First-principles data

[SCAN] CdCl2 (R-3m), sheet, 3 layers: computed VBM–CBM gap = 4.29 eV [experimental value: bulk CdCl2 (R-3m): band gap 6.4 eV (single crystal, near-normal-incidence reflectance)]
[r²SCAN+rVV10] intermetallic LuLaPt2Bi2 (R3m), neutral Bi vacancy defect (Vac_{Bi}) (10-fold site), 24-atom cell, from the pure elements (remark: doubtful: it includes the strain energy of another functional's geometry): formation enthalpy = 3.22 eV
[DFT-PBEsol] KNaPdH4 (I-4m2): mean atomic volume = 15.7 Å³ per atom
[r²SCAN+rVV10] CNNb4 (P21/m), (010) face, 7.8 Å film (remark: doubtful: it includes the strain energy of another functional's geometry): surface energy per unit area = 3.26 J/m^2
[PBE+D3(BJ)] ordered MoS0.5Se1.5 (Cm): mean atomic volume = 19.1 Å³ per atom
[PBE+D3(BJ)] InGa7Se7S (P3m1), neutral Se vacancy (site 1 of 7), 48-atom cell: mean outward displacement of first-shell atoms from the defect site = -0.367 Å, maximum displacement of a host atom from its unrelaxed position = 0.368 Å
[HSE06@PBE] ordered Ge1.5Si1.5N4 (R-3m), neutral Si-on-Ge antisite (Si_{Ge}), 28-atom cell: computed largest gap near EF = 2.860 eV, computed energy separation between the highest filled and lowest empty states = 2.860 eV
[DFT-PBEsol] indium gallium aluminum nitride In2Ga3AlN6 (P3m1), C at the N position (C_{N}) (site 6 of 6), 1 in 24 (remark: doubtful): total magnetic moment per cell = 0.248 Bohr magnetons, highest spin moment of any atom = 0.069 Bohr magnetons
[PET-MAD-S 1.6 (machine-learned potential)] intermetallic AuAg9Bi2 (Cmmm): E_form = 0.06 eV/atom
[rev-vdW-DF2] Sn2SSe (Pmc21), sheet, 3 layers (remark: doubtful): conduction band minimum below the vacuum level = 3.89 eV
[HSE06@PBE] tin lead sulfide SnPb2S3 (I4/mmm), (110) face, 8.9 Å film: conduction band minimum below the vacuum level = 3.37 eV
[DFT-r2SCAN] CHf2N2Zr (C2): E_form = -1.70 eV/atom
[DFT-PBE] Hf3S4Se2, atomically thin sheet: conduction band minimum below the vacuum level = 5.02 eV
[HSE06@PBE] indium gallium aluminum phosphide InGaAlP3 (Cm), (010) face, 8.0 Å film: computed VBM–CBM gap = 2.16 eV
[DFT-r2SCAN] yttrium scandium aluminum nitride Y3Sc2Al2N7 (R3m), C at the N position (C_{N}) (site 2 of 7), 1 in 21 (remark: doubtful): substitutional energy = 3.72 eV
[DFT-PBE] ScGaO3 (C2/m): K0 = 143 GPa